Simulation summary

Task: estimate the r²SCAN result for ScTiNO2 in I212121 (on the lattice of YTiNO2).
Answer: calculated smallest direct gap 2.060 eV

Q: What does mTASK give for Li2LaLuTe4 in P2/m?
A: The hole mass (harmonic mean over directions) is 0.653 m_e.

Q: What does PET-MAD-S 1.6 (machine-learned potential) give for LuGeS in P4/nmm (remark: without LO-TO splitting)?
A: The top optical phonon is 271 cm-1.

Q: What does HSE12s give for ordered Si0.5Sn0.25Ge0.25 in Fmm2?
A: The calculated band gap is 0.28 eV.

Q: What does r²SCAN give for ordered Ba0.5Ca0.5O in P63/mmc?
A: The lowest optical phonon at the zone centre (negative if imaginary) is 68.43 cm⁻¹, the mean electronic relative permittivity is 3.973, the long-wavelength refractive index (mean over directions) is 1.993 and the birefringence (extraordinary less ordinary index) is 0.008.

Task: estimate the optPBE-vdW result for Na4AgCl5 in R-3m (remark: without LO-TO splitting).
Answer: top optical phonon 247 cm-1

Q: What does optB88-vdW give for Be3ZnSe4 in P-43m (at 2.5 GPa) (remark: without LO-TO splitting)?
A: The top optical phonon is 556 cm-1.

Task: estimate the r²SCAN result for Mg2Cd2STe3 in Cm (-1.2% biaxial strain in the (001) plane).
Answer: lowest optical phonon at the zone centre (negative if imaginary) 32.39 cm⁻¹, mean electronic relative permittivity 5.771 and long-wavelength refractive index (mean over directions) 2.402

Q: What does OFR2 give for diantimony trisulfide in P-1?
A: The calculated band gap is 1.62 eV.
Experimentally, Sb2S3 (antimonite, Pnma) has a band gap of 1.7 eV.

Q: What does Tersoff (force field) give for zinc-blende ZnO (-1.2% uniaxial strain along [001])?
A: The lowest optical phonon at the zone centre (negative if imaginary) is 613.6 cm⁻¹.

Task: estimate the GGA-PBEsol result for ZnPtSb in F-43m.
Answer: energy of formation -0.41 eV/atom

Task: estimate the mBEEF result for Rh2CdPb3 in Fmmm.
Answer: volume 23.1 Å³/atom

Q: What does GGA-PBEsol give for ScSbO3 in R3m?
A: The static permittivity is 12.8.

Task: estimate the MS-PBEl result for PtGaGe in F-43m.
Answer: volume 17.5 Å³/atom

Task: estimate the rMS-RPBEl result for BaAl2PtAu in I4mm.
Answer: energy of formation -0.78 eV/atom

Task: estimate the PBEsol+DMFT result for orthorhombic indium orthovanadate (-1.5% biaxial strain in the (100) plane).
Answer: largest lasting moment of a d shell in the paramagnet 0.000 μB and largest instantaneous moment of a d shell 1.478 μB

Q: What does GGA-PBEsol give for Sr2ZnPbTe4 in P2/m (remark: without LO-TO splitting)?
A: The top optical phonon is 145 cm-1.

Task: estimate the GGA-PBEsol result for TlGeP in P3m1.
Answer: elastic constant C33 121.6 GPa, elastic constant C44 27.56 GPa, Poisson's ratio (Hill average) 0.268, longitudinal speed of sound in a polycrystal 3.835 km/s, transverse speed of sound in a polycrystal 2.160 km/s and elastic Debye temperature 242.4 K

Q: What does mTASK give for CdInAlTe4 in I-4 (on the lattice of ZnInAlTe4)?
A: The calculated smallest direct gap is 2.405 eV.

Task: estimate the r²SCAN result for Sr2Al3 in Fdd2 (on the lattice of Ca2Al3).
Answer: electron-phonon coupling constant λ 0.668 and electrons' mean free path at 300 K 2.710 nm

Task: estimate the GGA-PBEsol result for chalcopyrite BeSnP2.
Answer: calculated band gap 0.80 eV

Task: estimate the GGA-PBEsol result for TlMgYCl6 in P312.
Answer: bulk modulus 19 GPa

Task: estimate the vdW-DF2 result for InYTe2 in R3m.
Answer: lowest optical phonon at the zone centre (negative if imaginary) 41.70 cm⁻¹

Q: What does HSE give for Mn2AlB2 MAB phase in Cmmm?
A: The volume is 8.8 Å³/atom.
Experimentally, it has a volume of 9.35 Å³/atom (diffraction).

Q: What does DSH give for SiSeH2 in Cm?
A: The calculated band gap is 3.10 eV.

Task: estimate the HSE result for ordered In0.25Ga0.5Al0.25 in P4/mmm (remark: doubtful: it relaxed to a cell whose proportions differ from the given one's by over 8%).
Answer: lowest optical phonon at the zone centre (negative if imaginary) 18.92 cm⁻¹

Task: estimate the HISS result for Mg2La4TlGaN2 in I4/mmm.
Answer: volume 23.3 Å³/atom

Q: What does vdW-DF3-opt2 give for W2IrAg in Pmmm?
A: The energy of formation is 0.23 eV/atom.

Task: estimate the DD-PBE0 result for Ga5Al3P5As3 in P3m1.
Answer: calculated smallest direct gap 1.733 eV

Q: What does PET-MAD-S 1.6 (machine-learned potential) give for In2Ga2N3As in P3m1 (remark: without LO-TO splitting)?
A: The top optical phonon is 647 cm-1.

Q: What does PET-OMat-S (machine-learned potential) give for ScPt2Ga in P63/mmc?
A: The bulk modulus is 145 GPa.

Task: estimate the GGA-PBEsol result for InAu2Bi in Pm (at 2 GPa).
Answer: longest distance from Au to its first shell of neighbours 3.265 Å and change in volume -2.139 %